DFT results

GGA-PBEsol gives SnHfIn₂Cu₂O₈ [Imm2] a magnetic moment of 0.02 μB per atom.
GGA-PBEsol predicts that Bi₂Co₂BaO [P4/mmm] has a magnetic moment of 0.55 μB per atom.
GGA-PBE gives Ni₅Fe₃ [Pmm2] ((001)-plane biaxial strain: +0.5%) a magnetic moment of 1.37 μB per atom.
LDA predicts that SnMnCaO₄ [Imma] (under uniaxial strain of +2% in the [100] direction) has a magnetic moment of 0.69 μB per atom.
PBE+U gives Co₂SrSi₂O₇ [Pmn2₁] a magnetic moment of 0.00 μB per atom.
LAK predicts that NiBaF₄ [Cmc2₁] (under uniaxial strain of -1.5% in the [100] direction) has a magnetic moment of 0.33 μB per atom.
LDA gives Ni₂CoFe₂ [I4mm] a magnetic moment of 1.60 μB per atom.
LDA predicts that Zn₃CuO₄ [C2/m] (-1.5% equibiaxial strain in (001), other strain components zero) has a magnetic moment of 0.11 μB per atom.
GGA-PBE gives Ga₁₃Co₄P₄ [F4̄3m] a magnetic moment of 0.00 μB per atom.
In the lab, unstrained NaFeO2 (R-3m) shows a saturation moment per atom of 1.25 μB (in a saturating field, pulsed-field magnetization to 25 T). r²SCAN gives NaFeO2 [C2/m] (+2% uniaxial strain along [001], other dimensions held) a magnetic moment of 0.00 μB per atom.
GGA-PBE gives VTiO₄ [Cmmm] ((100)-plane biaxial strain: -1.6%) a magnetic moment of 0.17 μB per atom.
Experimentally, unstrained Cr2MnS4 (spinel, Fd-3m) has a saturation moment per atom of 0.171 μB (1.5 K, extrapolated to zero field, magnetization). PW91+U predicts that Cr₂MnS₄ [C2/m] (under uniaxial strain of +2.4% in the [010] direction, other dimensions fixed) has a magnetic moment of 0.14 μB per atom.
GGA-PBE gives BiSnMn [Fmmm] a magnetic moment of 1.02 μB per atom.
HSE06 predicts that InFeO₃ [R32] (remark: not the ground state) has a magnetic moment of 1.00 μB per atom.
optB86b-vdW predicts that MnFeNi6 [P4/mmm] has a magnetic moment of 1.20 μB per atom.
HSE06 predicts that CoCdO₂ [P4̄m2] (remark: not the ground state) has a magnetic moment of 0.75 μB per atom.
HSE06 predicts that V₂Te₃ [R3̄] has a magnetic moment of 0.84 μB per atom.
r²SCAN predicts that HfCrCN [Cm] has a magnetic moment of 0.00 μB per atom.
GGA-PBEsol gives VZrHfSe₆ [P3m1] a magnetic moment of 0.12 μB per atom.
GGA-PBEsol predicts that Cu₂Ni₃Co₂ [Cm] (under uniaxial strain of +1.6% in the [001] direction) has a magnetic moment of 0.68 μB per atom.
PW91 predicts that CoMnLa₂Si₂ [P4̄m2] ((001)-plane biaxial strain: +1%) has a magnetic moment of 0.13 μB per atom.
r²SCAN predicts that double perovskite IrCaBa₂O₆ (under uniaxial strain of +2.4% in the [001] direction) (remark: not the ground state) has a magnetic moment of 0.00 μB per atom.
GGA-PBEsol gives Cu2FeSnS4 [Fmm2] (+1% uniaxial strain along [100]) a magnetic moment of 0.00 μB per atom.
LDA predicts that VTiI₆ [P3̄1m] (under uniaxial strain of +0.5% in the [0001] direction) has a magnetic moment of 0.30 μB per atom.